Simulation summary

- A15 IrMo₃, at 5 GPa: r²SCAN (remark: without LO-TO splitting) top zone-centre optical mode 283 1/cm
- ZnS (P3m1), +1% biaxial strain in the (10-10) plane: Stillinger-Weber (force field) (remark: without LO-TO splitting) top zone-centre optical mode 471 1/cm; vs lab value: unstrained ZnS (F-43m): highest zone-centre phonon 277.5 cm⁻¹ (16 K, Raman scattering)
- GaNb (Cmcm), -1.5% biaxial strain in the (010) plane, other dimensions held: HSE (remark: doubtful: the average over energy may be far from the value at the Fermi level itself, and can even change the other way) DOS within ~0.2 eV of E_F 0.187 states/eV per atom
- AuCs₄HCl₂ (P2/m), +1% uniaxial strain along [010]: HSE d_max from Au to its first coordination shell 3.598 Å, mean lateral strain ε_lat -0.313 %
- Mo₃Ge₂Si₄ (C222): GGA-PBEsol (remark: without LO-TO splitting) top zone-centre optical mode 409 1/cm
- NaBC (P6₃/mmc), +3% biaxial strain in the (0001) plane, other dimensions held: r2SCAN+D3(BJ)-ATM lowest optical phonon frequency at Γ (imaginary shown as negative) 161.5 1/cm, mean electronic dielectric constant ε_∞ 8.033, mean long-wavelength refractive index 2.834
- Hg₃CdSSe₃ (Pm): GGA-PBEsol heat of formation -0.29 eV atom⁻¹
- Zr₂Ta₂GeSi (P4mm): optB88-vdW DOS within ~0.2 eV of E_F 0.676 states/eV per atom
- Mg2GeO4 (Imma): HSE (remark: doubtful) hole effective mass (harmonic mean over directions) 2.915 m₀
- AlCuTa (Imma): optB86b-vdW (remark: doubtful: it includes the strain energy of another functional's geometry) heat of formation -0.26 eV atom⁻¹
- PtBa₄P (P2/m), +1% biaxial strain in the (010) plane, other dimensions held: GGA-PBEsol (remark: without LO-TO splitting) top zone-centre optical mode 207 1/cm
- Li₃CsBr₄ (Pm3̄m): GGA-PBEsol D_calc 3.163 g/cc, nearest-neighbor distance averaged over all atoms 3.144 Å, lattice parameter along the a axis 6.287 Å, average distance from Li to its 6 nearest neighbors 3.144 Å, average distance from Cs to its 6 nearest neighbors 3.144 Å
- SrCaO2 (I41/amd): PET-OMat-S (machine-learned potential) (remark: without LO-TO splitting) top zone-centre optical mode 340 1/cm
- ZnAgY (P6̄m2): GGA-PBEsol ρλ figure of merit for basal-plane transport 10.37 10⁻¹⁶ Ω m², product of resistivity and electron mean free path along the c direction 10.45 10⁻¹⁶ Ω m²
- W₂VTi (Cmmm): r2SCAN+rVV10 DOS within ~0.2 eV of E_F 1.115 states/eV per atom, average band velocity magnitude at E_F 3.720 10⁵ m/s
- ThCr2Si2-type LaCo2Si2 (I4/mmm): GGA-PBEsol room-temperature resistivity 18.6 μΩ cm
- MoMg₃P₄ (Pmn2₁), +0.5% uniaxial strain along [100]: TM volume per atom 23.3 Å3/atom
- W₃Fe₅ (R32): HSE speed of sound (shear waves, polycrystal) 2.374 km/s, Debye temperature derived from elastic moduli 330.8 K
- CsRbMg2Sb2 (P4mm): r²SCAN mean electronic dielectric constant ε_∞ 6.607, mean long-wavelength refractive index 2.570
- CuAu₅ (P4/mmm): rVV10 DOS within ~0.2 eV of E_F 0.273 states/eV per atom
- CsC2O2 (C2/m): PBEsol+SOC calculated bandgap 2.67 eV
- MoSi (Cmcm): r²SCAN lattice parameter along the a axis 3.068 Å, length of lattice vector b 8.894 Å, lattice constant c 4.114 Å, D_calc 7.338 g/cc, nearest-neighbor distance averaged over all atoms 2.453 Å
- RhVSb (F4̄3m): DFT-LDA magnetization M 0.33 μB per atom
- ZnSnP2 (P-4m2), +2% biaxial strain in the (001) plane: r²SCAN volume per atom 23.0 Å3/atom
- vanadium diboride (R3̄m): rSCAN DOS within ~0.2 eV of E_F 0.186 states/eV per atom
- tetragonal barium peroxide (I4/mmm), +0.75% uniaxial strain along [110]: HSE calculated min. direct gap 3.776 eV, total energy per atom referenced to zero strain 0.212 meV per atom, applied uniaxial stress (σ > 0 for tension) 0.860 GPa
- TiHfNS (P3̄m1): r²SCAN D_calc 8.489 g/cc, nearest-neighbor distance averaged over all atoms 2.286 Å, lattice parameter along the a axis 3.282 Å, lattice constant c 11.43 Å, N-site bond length averaged over the 6 nearest neighbours 2.190 Å
- SnLa₄P (P4/mmm): PET-MAD-S 1.6 (machine-learned potential) (remark: without LO-TO splitting) top zone-centre optical mode 257 1/cm
- Pb₄Sr₂Te₅S (C2/m): optB88-vdW heat of formation -0.96 eV atom⁻¹
- Ru₂Ti₂CN (Imm2): HSE12s+SOC calculated bandgap 0.00 eV
- CuIr₂Pt (P4/mmm): DFT-LDA (remark: doubtful) DOS within ~0.2 eV of E_F 1.159 states/eV per atom, average band velocity magnitude at E_F 3.714 10⁵ m/s
- Mo₃Se₃S₂Te (P1), on the lattice of Hf3Se3S2Te: rVV10 lowest optical phonon frequency at Γ (imaginary shown as negative) 29.99 1/cm